{"formula": "Au2CuAsO4", "sg": "P1", "xc": "DFT (PBEsol)", "remark": "doubtful: the gap is so narrow that the bands may be crossed or inverted", "calculated energy gap [eV]": 0.08}
{"formula": "tetragonal CsMnSb", "sg": "#129", "xc": "hybrid DFT (HSE06)", "calculated energy gap [eV]": 1.43}
{"formula": "tetragonal Ba₂LiAg₃Sn₄", "sg": "#115", "xc": "DFT (r2SCAN)", "a-axis lattice constant [angstrom]": 4.817, "c-axis lattice parameter [angstrom]": 11.56, "theoretical density [g/cm³]": 6.684, "average nearest-neighbor distance [angstrom]": 2.981}
{"formula": "orthorhombic Fe₅PtPdNi", "sg": "#38", "xc": "MACE-MPA-0 (machine-learned potential)", "average volume per atom [Å^3/atom]": 12.9}
{"formula": "tetragonal BaLaCoRuO₆", "sg": "#82", "xc": "hybrid DFT (HSE06)", "remark": "doubtful: it includes the strain energy of another functional's geometry", "E_f [eV atom⁻¹]": -2.24}
{"formula": "Ga2STe2", "sg": "Imm2", "xc": "hybrid DFT (HSE06)", "calculated direct gap E_g,dir [eV]": 2.425}
{"formula": "rhombohedral Co₃Pt₂Ni₃", "sg": "#166", "xc": "EAM (force field)", "G_VRH [GPa]": 51.85, "Young's modulus E in the Hill approximation [GPa]": 144.0, "elastic tensor component C11 [GPa]": 339.6, "elastic tensor component C12 [GPa]": 172.1, "elastic tensor component C13 [GPa]": 136.4, "elastic tensor component C33 [GPa]": 377.3}
{"formula": "monoclinic C₈H₆N₂S₆", "sg": "#14", "case": "P = 0.5 GPa", "xc": "rVV10", "lowest zone-centre optic mode frequency (negative when imaginary) [1/cm]": 27.84}
{"formula": "Cu5Zn2Ga", "sg": "I4/mmm", "case": "+1.2% uniaxial strain along [110]", "xc": "v2-sregTM", "DOS near E_F (about ±0.2 eV) [states/eV per atom]": 0.277}
{"formula": "tetragonal TaNb₄", "sg": "#87", "xc": "DFT (r2SCAN)", "calculated energy gap [eV]": 0.00}
{"formula": "tetragonal Pb₂BiTaO₆", "sg": "#123", "case": "P = 6 GPa", "xc": "MS2", "DOS near E_F (about ±0.2 eV) [states/eV per atom]": 0.206}
{"formula": "cubic Kr", "sg": "#225", "xc": "PBEsol+D3(BJ)", "bulk modulus K [GPa]": 2, "experiment": "Kr (fcc, Fm-3m): bulk modulus = 3.5 GPa"}
{"formula": "stannite Cu2ZnSiTe4", "sg": "I-42m", "xc": "hybrid DFT (HSE06)", "calculated direct gap E_g,dir [eV]": 1.172, "experiment": "band gap = 1.47 eV (stannite, 300 K, direct)"}
{"formula": "orthorhombic Ti₃Sn₅", "sg": "#47", "xc": "DFT (r2SCAN)", "remark": "doubtful: it includes the strain energy of another functional's geometry", "E_f [eV atom⁻¹]": -0.08}
{"formula": "Zr2RuSi3", "sg": "P63/mmc", "xc": "SevenNet-0 (machine-learned potential)", "bulk modulus K [GPa]": 170}
{"formula": "tetragonal PdCuAsO", "sg": "#129", "case": "biaxially strained by -0.75% in the (001) plane", "xc": "DFT (PBEsol)", "DOS near E_F (about ±0.2 eV) [states/eV per atom]": 0.516, "E_strained − E_unstrained [meV/atom]": 1.341, "average in-plane stress (tensile positive) [GPa]": -1.480}
{"formula": "TiSiC2", "sg": "P63mc", "xc": "DFT (PBEsol)", "bulk modulus K [GPa]": 188}
{"formula": "tetragonal LiZn₂ScO₄", "sg": "#82", "xc": "MACE-MPA-0 (machine-learned potential)", "average volume per atom [Å^3/atom]": 12.4}
{"formula": "MnPtNiGa", "sg": "F-43m", "case": "at 4 GPa", "xc": "DFT (r2SCAN)", "DOS near E_F (about ±0.2 eV) [states/eV per atom]": 0.583, "mean carrier speed at the Fermi energy [10⁵ m/s]": 5.163, "degree of spin polarisation around E_F [%]": -41.35, "largest local magnetic moment (spin contribution) [μ_B]": 3.826}
{"formula": "tetragonal Pb₂FeTaO₆", "sg": "#123", "case": "biaxially strained by -2.4% in the (110) plane", "xc": "r2SCAN+SOC", "remark": "not the ground state", "magnetic moment per atom [μB per atom]": 0.48}
{"formula": "Cu2InAlS2Se2", "sg": "P1", "case": "at 1.5 GPa", "xc": "DFT (r2SCAN)", "calculated direct gap E_g,dir [eV]": 1.018}
{"formula": "cubic NpP", "sg": "#221", "xc": "PBEsol+SOC", "DOS near E_F (about ±0.2 eV) [states/eV per atom]": 1.977, "largest local magnetic moment (spin contribution) [μ_B]": 3.276, "largest absolute orbital contribution to an atom's magnetic moment [μ_B]": 2.284, "experiment": "NpP (NaCl type, Fm-3m): ordered moment = 2.3 μB (for Np, larger of two moments in 3+3- structure)"}
{"formula": "monoclinic Sr₂MgI₆", "sg": "#12", "xc": "DFT-LDA", "hole effective mass (harmonic mean over directions) [m_e]": 0.757}
{"formula": "tetragonal ZnCd₄Se₅", "sg": "#82", "xc": "DFT (PBEsol)", "electron effective mass [m_e]": 0.06}
{"formula": "tetragonal Sr₂AlNbO₆", "sg": "#123", "case": "67% unlike-species pairs, P4/mmm ordering", "xc": "GAM", "average volume per atom [Å^3/atom]": 12.3}
{"formula": "tetragonal Sc₂TeS", "sg": "#123", "xc": "PET-OMAD-S (machine-learned potential)", "average volume per atom [Å^3/atom]": 21.0}
{"formula": "monoclinic MgAl₂Nb₆C₃", "sg": "#8", "case": "33% unlike-species pairs, Cm ordering", "xc": "DFT (PBEsol)", "E_f [eV atom⁻¹]": -0.49}
{"formula": "Lu2PBi", "sg": "P4/nmm", "xc": "DFT (r2SCAN)", "E_f [eV atom⁻¹]": -0.98}
{"formula": "monoclinic OsTeSe", "sg": "#10", "xc": "DFT (r2SCAN)", "average volume per atom [Å^3/atom]": 21.1}
{"formula": "B2 FeSi", "case": "-1.5% strain along the [001] axis, no transverse cell relaxation", "xc": "hybrid DFT (HSE06)", "calculated energy gap [eV]": 0.00, "experiment": "unstrained FeSi (cubic, P213): band gap = 0.06 eV (single crystal, electrical resistivity)"}
{"formula": "rhombohedral Ti₂PtNiGe₂", "sg": "#160", "xc": "DFT (PBEsol)", "calculated energy gap [eV]": 0.81}
{"formula": "rhombohedral KCN", "sg": "#160", "xc": "RS-DDH", "calculated direct gap E_g,dir [eV]": 9.580}